First-principles data

crystal & space group & system & functional & remark & result & expt. \\
\hline
tetragonal Cu$_2$AgVTe$_4$ & P$\bar{4}$2m & - & SCAN & - & effective mass of electrons 2.27 mₑ & - \\
AgIn2AsS2 & I-4m2 & at 1 GPa & HSE06 & - & theoretical lowest direct band-gap energy E$_{dir}$ 0.838 eV & - \\
Ta2TiC3 & Immm & - & HSE06 & doubtful: it includes the strain energy of another functional's geometry & enthalpy of formation -0.89 eV/atom & - \\
VSe$_2$ & R3m & - & HSE06+D3(BJ) & - & largest local magnetic moment (spin contribution) 1.168 Bohr magnetons & - \\
Sc4Pd3AuAg4 & Imm2 & - & HSEsol & - & theoretical bandgap energy 0.00 eV & - \\
ordered Ga$_{0.2}$Al$_{0.8}$N & Immm & +3% uniaxial strain parallel to [010] & PBEsol & - & V/N 8.6 A^3/atom & - \\
LiCuY$_2$C & P4/mmm & - & PET-OMAD-S (machine-learned potential) & - & maximum zone-centre vibrational frequency of the computational cell 700.4 1/cm & - \\
NiAl2 & Cmmm & - & SevenNet-l3i5 (machine-learned potential) & - & softest optical mode frequency at q = 0 (negative if unstable) 71.37 1/cm & - \\
SiSbH & R3m & - & OFR2 & doubtful & hole eff. mass (directional harmonic avg.) 0.270 mₑ & - \\
GaS & R$\bar{3}$m & -1.5% strain along [0001], no Poisson relaxation & TPSSh & - & theoretical bandgap energy 2.17 eV & GaS (3-layer polytype, R-3m): band gap 2.55 eV (film, room-temperature photoluminescence) \\
Mo$_3$N & P$\bar{6}$m2 & - & HISS & - & density of states within about 0.2 eV of the Fermi energy 0.580 states/eV per atom; average v$_F$ 4.052 10⁵ m/s & - \\
Sr$_2$SiSe$_5$ & Cm & - & PBEsol & doubtful & direction-averaged optical dielectric constant 7.275; n$_{avg}$ (long-wavelength limit, mean over directions) 2.697 & - \\
Pt$_9$TiHf$_2$ & P$\bar{3}$m1 & - & HSE06 & - & density of states within about 0.4 eV of the Fermi energy 0.280 states/eV per atom; maximum zone-centre vibrational frequency of the computational cell 196.4 1/cm; ΔE$_{mix}$ vs. Pm$\bar{3}$m TiPt$_3$ and Pm$\bar{3}$m HfPt$_3$ 8.821 meV/atom & - \\
Ta$_4$W$_3$Nb$_2$ & P$\bar{3}$m1 & fixed Nb$_2$W$_3$Mo$_4$ cell & PBEsol & without LO-TO splitting & maximum zone-center phonon frequency (no LO-TO splitting) 246 1/cm & - \\
IrGa2 & Fm-3m & - & LDA & - & V/N 16.4 A^3/atom & IrGa2 (Cmcm): volume 15.32 Å³/atom (diffraction) \\
ZnAgAu$_2$ & P4/mmm & at p = 12 GPa & PBEsol & - & density of states within about 0.2 eV of the Fermi energy 0.260 states/eV per atom; average v$_F$ 12.06 10⁵ m/s & - \\
Zn$_2$LaMg$_2$ & I4/mmm & (110) plane strained biaxially by -3%, remaining dimensions unchanged & PBEsol & - & density of states within about 0.2 eV of the Fermi energy 0.884 states/eV per atom; elastic strain energy 17.26 meV/atom; mean in-plane normal stress in the tension-positive convention -4.328 GPa & - \\
ZnNaAsO$_4$ & I$\bar{4}$ & - & r2SCAN & doubtful & hole eff. mass (directional harmonic avg.) 3.023 mₑ & - \\
BiAgF$_4$ & I4$_1$/amd & (001) plane strained biaxially by +2.4%, remaining dimensions unchanged & r2SCAN+SOC & - & elastic strain energy 9.011 meV/atom; mean in-plane normal stress in the tension-positive convention 3.741 GPa & - \\
ordered Mg$_{0.4}$Zn$_{0.6}$Te & I$\bar{4}$m2 & +1.5% strain along [110], no Poisson relaxation & PBEsol & without LO-TO splitting & maximum zone-center phonon frequency (no LO-TO splitting) 294 1/cm & - \\
K$_2$SeI$_4$ & I4/mmm & - & PET-MAD-S 1.6+D3(BJ) (machine-learned potential) & - & enthalpy of formation -1.18 eV/atom & - \\
NdCsS$_2$ & P6$_3$/mmc & - & PBEsol+SOC & - & largest local magnetic moment (spin contribution) 2.866 Bohr magnetons; max. abs. orbital moment on a single atom 1.962 Bohr magnetons & - \\
BaSe$_3$ & P$\bar{4}$2$_1$m & at p = 1 GPa & r2SCAN & - & V/N 28.2 A^3/atom & BaSe3 (P-421m) at ambient pressure: volume 28.15 Å³/atom (diffraction) \\
GaRuSr$_2$ & R3m & - & HSE06 & - & softest optical mode frequency at q = 0 (negative if unstable) 70.92 1/cm & - \\